Calculated properties

When Cs2IrF6 (P-3m1) is measured, the volume is 18.78 Å³/atom (296 K, diffraction). We ran r2SCAN on caesium hexafluoroiridate(IV) in P$\bar{3}$m1 and found that its volume is 18.7 A^3/atom.
We ran PBEsol on Ru$_{4}$Al intermetallic in I4/m and found that its volume is 13.5 A^3/atom.
We ran PBEsol on Co$_{6}$GaAl$_{5}$ intermetallic in Cmmm (-0.5% (001) biaxial strain) and found that its volume is 11.2 A^3/atom.
As measured, unstrained GaN (P63mc) has a volume of 11.52 Å³/atom (diffraction). When zinc-blende GaN in F-43m (-0.8% uniaxial strain along [110]) is calculated with PBEsol, the volume is 11.3 A^3/atom.